Computed values

| Formula | Space group | Theory | Volume [Å^3/atom] | expt. |
|---|---|---|---|---|
| Mg3Ir2ZnSi2 | P3m1 | rVV10 | 17 | - |
| MgTiO3 | Pm-3m | GGA-PBEsol | 11 | MgTiO3 (R-3): volume = 10.26 Å³/atom (diffraction) |